DFT results

PBE0 gives a sheet of SnSSe (P2/m) (3 layers) a theoretical min. direct gap of 2.345 eV.
HSE06 gives the (110) surface of tetragonal GeS2 (I-42d) (7.9 Å film) a theoretical min. direct gap of 3.027 eV.
Experiment gives bulk SiC (cubic, F-43m) a smallest direct gap of 6.0 eV (300 K). PBE predicts that the (110) surface of 3C-SiC (F-43m) (6.2 Å film, hydrogen-capped) has a theoretical min. direct gap of 2.715 eV.
PBE0@PBE gives the (11-20) surface of In2PAs (P3m1) (8.4 Å film) a theoretical min. direct gap of 2.563 eV.
revPBE+D3(BJ) gives the (100) surface of Mg3H2Cl4 (I4/mmm) (10.9 Å film) a theoretical min. direct gap of 4.363 eV.
LDA gives ZnZrO3(11-20) surface (R3c) (t_film = 7.9 Å) a theoretical min. direct gap of 3.267 eV.
PBEsol gives cubic BSb(110) surface (t_film = 9.3 Å) (remark: doubtful: the gap is so narrow that the bands may be crossed or inverted) a theoretical min. direct gap of 0.989 eV.
PBE0@PBE predicts that ordered Cd0.5Zn0.5Te(11-20) surface (P3m1) (t_film = 6.6 Å) has a theoretical min. direct gap of 3.373 eV.
Measurements on Bi2Te2Se (R-3m) find a band gap of 0.3 eV. r2SCAN+D3(BJ) predicts that Bi2Te2Se (R-3m) has a theoretical min. direct gap of 0.266 eV.
Measurements on BiSbSe2Te (tetradymite solid solution, R-3m) find a band gap of 0.3 eV (77 K, scanning tunneling spectroscopy). HSE06 predicts that BiSbSe2Te (R3m) has a theoretical min. direct gap of 0.941 eV.
PBE gives the (001) surface of reidite (ZrSiO4) (t_film = 5.3 Å) a theoretical min. direct gap of 4.115 eV.
HSEsol gives BaAg2SnS4(010) surface (I222) (t_film = 3.6 Å) a theoretical min. direct gap of 3.075 eV.
As measured, bulk AlAs (F-43m) has a smallest direct gap of 2.9 eV (300 K). WC gives zinc blende AlAs(110) surface (F-43m) (t_film = 18.1 Å) a theoretical min. direct gap of 1.474 eV.
HSE06@PBE gives an atomically thin sheet of ordered In0.5Ga0.5Se (Cm) (3-layer) a theoretical min. direct gap of 2.241 eV.
PBE0@PBE gives GeSi2N4 (P21/m) a theoretical min. direct gap of 6.111 eV.
HSE03 predicts that YbMg2Sb2(0001) surface (P-3m1) (t_film = 14.8 Å) (remark: 4f levels left out) has a theoretical min. direct gap of 2.175 eV.
When AlH3 (R-3c) is measured, the optical gap is 3.72 eV (powder, UV-vis diffuse reflectance absorption edge). HSE03 predicts that AlH3 (Pnnm) has a theoretical min. direct gap of 4.212 eV.
In experiments on Ga4PAs3 (alloy, F-43m), the band gap is 1.72 eV (film, photoluminescence). MS2 predicts that Ga4PAs3 (Cm) has a theoretical min. direct gap of 0.939 eV.
PBE gives the (11-20) surface of Ga2Al3Sb5 (R3m) (6.6 Å film) (remark: doubtful: the gap is so narrow that the bands may be crossed or inverted) a theoretical min. direct gap of 0.302 eV.
HSE06 predicts that Sr2PdO3(010) surface (Immm) (t_film = 7.9 Å) has a theoretical min. direct gap of 1.533 eV.
In the lab, bulk CdSe (zincblende, F-43m) shows a band gap of 1.7 eV (300 K). WC predicts that cubic CdSe(110) surface (F-43m) (t_film = 6.6 Å) has a theoretical min. direct gap of 1.479 eV.
Experiment gives bulk AgGaS2 (chalcopyrite, I-42d) a band gap of 2.69 eV (300 K, direct). HSE06@PBE gives the (110) surface of chalcopyrite AgGaS2 (I-42d) (7.9 Å film) a theoretical min. direct gap of 2.875 eV.
HSE06 gives PbAl2HfO6(11-20) surface (P-3m1) (t_film = 7.0 Å) a theoretical min. direct gap of 2.858 eV.
PBE predicts that the (110) surface of ScAlN2 (P4/mmm) (4.3 Å film) has a theoretical min. direct gap of 1.027 eV.